When F substituting for C in rock-salt TiC (Fm-3m) (1 in 27) is calculated with hybrid DFT (HSE06), the near-Fermi-level density of states (DOS, window half-width ≈ 0.4 eV) is 0.144 states/eV per atom. We ran WC on the (101) face of tetragonal LaPd4Sn2 (I4/mcm, #140) (14.6 Å film) and found that its near-Fermi-level density of states (DOS, window half-width ≈ 0.2 eV) is 0.521 states/eV per atom. When rhombohedral Ba6Ru2N6O (R-3, #148) is calculated with SevenNet-0 (machine-learned potential), the enthalpy of formation is -0.79 eV atom⁻¹. When hexagonal Y6FeSn2 (P-62m, #189) is calculated with PET-OMat-S (machine-learned potential), the V/N is 27.5 Å3/atom. When tantalum at the calcium position in monoclinic CaGa4O7 (C2/c, #15) (1 in 4) is calculated with DFT (r2SCAN) (remark: doubtful: the moment doesn't fit the electron count, so bands are partly filled on this k-mesh), the net μ_spin per cell is 2.037 μB and the largest local spin magnetic moment μ_spin is 1.014 μB. When monoclinic Zn3Se2Te (Cc, #9) is calculated with r2SCAN+D4, the orientationally averaged effective hole mass (harmonic average) is 0.303 m₀. We ran DFT (r2SCAN) on tin at the antimony position in cubic Ba2ScSbO6 (Fm-3m, #225) (1 in 4) (remark: doubtful) and found that its net μ_spin per cell is 0.330 μB and its largest local spin magnetic moment μ_spin is 0.031 μB. We ran WC on calcium at the tin position in tetragonal RuSn2 (I4/mcm, #140) (1 in 16) (remark: doubtful: it includes the strain energy of another functional's geometry) and found that its substitution energy is -0.49 eV. We ran hybrid DFT (HSE06) on Sn substituting for Mg in rock-salt MgSe (Fm-3m) (1 in 27) and found that its unit cell dimension a is 5.492 Å, its mean distance between the dopant and its 6 nearest neighbours is 2.872 Å and its volume change per atom is 1.437 %. We ran DFT-PBEsol on the (100) surface of perovskite LuGaO3 (Pnma) (5.5 Å film) and found that its ionization potential (IP) is 5.84 eV. When AgZnInS3 (P1) is calculated with HSEsol, the median of the energy distribution of optical transitions is 6.635 eV. When monoclinic HfSi2 (P21/m, #11) is calculated with DFT (r2SCAN), the V/N is 16.2 Å3/atom. In experiments on HfSi2 (Cmcm), the volume is 16.23 Å³/atom (diffraction). We ran MS2 on a neutral vacant oxygen site (next to 1 Pb, 1 Ti and 1 Zr) in monoclinic Pb2ZrTiO6 (Cm, #8) (40-atom cell, from the pure elements) (remark: doubtful: it includes the strain energy of another functional's geometry) and found that its formation energy is 5.25 eV. When Rh3In (I4/mmm) is calculated with HISS, the near-Fermi-level density of states (DOS, window half-width ≈ 0.4 eV) is 0.447 states/eV per atom. We ran hybrid DFT (HSE06) on the (101) surface of Ag9Cu (P4/m) (10.1 Å film) and found that its computed energy gap is 0.00 eV. When the (010) surface of Ni4InSb (Cmcm) (8.7 Å film) is calculated with vdW-DF-C09 (remark: doubtful: it includes the strain energy of another functional's geometry), the surface energy is 1.71 J/m2.